## CoIrGeSi (P2_1, #4), (100) surface plane, 18.4 Å film
optB88-vdW results
computed band gap: 0.00 eV

## orthorhombic PdSe2 (Pbca), neutral Pd vacancy, 24-atom cell
rVV10 results
mean outward shift of the defect site's first shell of neighbours: 0.008 Å
largest shift of a host atom: 0.070 Å

## Al2NP (R3m, #160), Ge_P center, 1 in 7
PBE results
remark: doubtful: it includes the strain energy of another functional's geometry
substitution energy: 2.37 eV

## WTiAgNaO6 (R3, #146)
PBE results
static dielectric constant: 54.7

## CrB-type CaSi, (001) surface plane, 9.7 Å film
PBE+D3(BJ) results
remark: doubtful
density of states within about 0.2 eV of the Fermi level: 0.239 states/eV per atom

## TiTaGe2Si2 (C2), In substituting for Si (10-fold site), 25% In
WC results
density of states within about 0.4 eV of the Fermi level: 0.303 states/eV per atom

## HfRb2F6 (P-3m1, #164)
PBE results
volume: 18.4 Å³/atom
measured: volume 17.43 Å³/atom (diffraction)

## CrMo3N4 (P-3m1, #164), (10-10) surface plane, 7.4 Å film
r2SCAN results
remark: doubtful
work function: 4.73 eV

## low quartz (SiO2), (0001) surface plane, 5.4 Å film
PBE results
ionization energy: 8.26 eV
measured: SiO2 (amorphous): ionisation energy 9.4 eV

## dhcp Cu, (0001) surface plane, 6.2 Å film
EAM (force field) results
surface energy: 1.22 J/m2
measured: Cu (Fm-3m): mean surface energy 1.67 J/m² (near melting point)

## PdFe (P-6m2, #187), (11-20) surface plane, 4.1 Å film
PBE results
net magnetic moment: 1.74 μB/atom

## GaSe, Br_Se center in a sheet, 1 in 18
PBEsol results
remark: doubtful
work function: 3.87 eV

## Cd3MgSn4O8, nanosheet
PBEsol results
remark: doubtful: the cell and its end members may not have kept one structure
energy of mixing from SnCdO2 and SnMgO2 as such sheets: 2.486 meV/atom

## InSc5N6 (C2/m, #12)
SevenNet-l3i5 (machine-learned potential) results
volume: 11.8 Å³/atom

## Mo4S3Te5 (Pm, #6)
r2SCAN+rVV10 results
density of states within about 0.4 eV of the Fermi level: 0.324 states/eV per atom

## Al6AsP2Sb3 (P31m)
PBE results
volume: 25.7 Å³/atom

## MnVN (I4_1md, #109), (110) surface plane, 5.6 Å film
PBE results
net magnetic moment: 0.44 μB/atom

## Fe3CoB2 (Fmm2), (110) surface, 3.6 Å film
PBE results
net magnetic moment: 1.33 μB/atom

## SnPbTe2, slab model of the (110) surface, about 10 Å thick ({100} on the underlying cubic axes), with Cd for the outermost Sn
WC results
density of states within about 0.2 eV of the Fermi level: 0.154 states/eV per atom

## In3La (Pm-3m, #221)
AM05 results
density of states within about 0.4 eV of the Fermi level: 0.452 states/eV per atom

## SnZrS3Se (P3m1, #156), Sb_Sn center, 1 in 4
LDA results
remark: doubtful
net spin moment of the cell: 0.000 μB
largest spin moment on one atom: 0.000 μB

## ZnMgO2 (I2_12_12_1, #24), Al_Zn center, under -1% of biaxial strain in the (100) plane, 1 in 8
PBEsol results
lattice constant a: 4.497 Å
lattice constant b: 4.619 Å
lattice constant c: 9.100 Å
mean distance from the doped site to its 4 nearest neighbours: 1.803 Å
change in volume per atom: 0.193 %

## rutile SnO2, (001) surface plane, 8.0 Å film
r2SCAN results
remark: doubtful: it includes the strain energy of another functional's geometry
surface energy: 2.31 J/m2

## chalcopyrite InCuS2, (110) surface plane, 7.8 Å film
LDA results
ionization energy: 5.22 eV
measured: InCuS2 (I-42d): ionisation energy 5.05 eV

## SnSTe (P3m1, #156), As_S center (site 1 of 2), 1 in 8
rev-vdW-DF2 results
density of states within about 0.4 eV of the Fermi level: 0.411 states/eV per atom

## ZrHfSiGeO8 (I-4, #82)
PBE results
computed band gap: 4.05 eV

## GeSi5C6 (P3m1, #156), Vac_Si^{×} center (site 3 of 5), 48-atom cell
PBEsol+D3(BJ) results
computed widest gap near the Fermi level: 0.467 eV
computed gap between filled and empty levels: 0.422 eV

## InB3N4 (P-43m, #215)
PET-MAD-S 1.6 (machine-learned potential) results
formation energy: -0.30 eV/atom

## CsI, slab model of the (001) surface, about 12 Å thick, with Rb for the outermost Cs
HSE06@PBE results
ionization energy: 6.25 eV

## AlGa5N4P2 (P3m1, #156), Vac_Ga^{×} center (site 2 of 5), 36-atom cell, from the pure elements
PBE results
formation energy: 3.82 eV

## TiHfO4 (Pc, #7), (010) surface plane, 15.8 Å film
PBEsol results
distance between the film's outermost nuclei: 14.73 Å

## FeAuTe2 (P-3m1, #164)
AM05 results
remark: doubtful: it includes the strain energy of another functional's geometry
formation energy: 0.04 eV/atom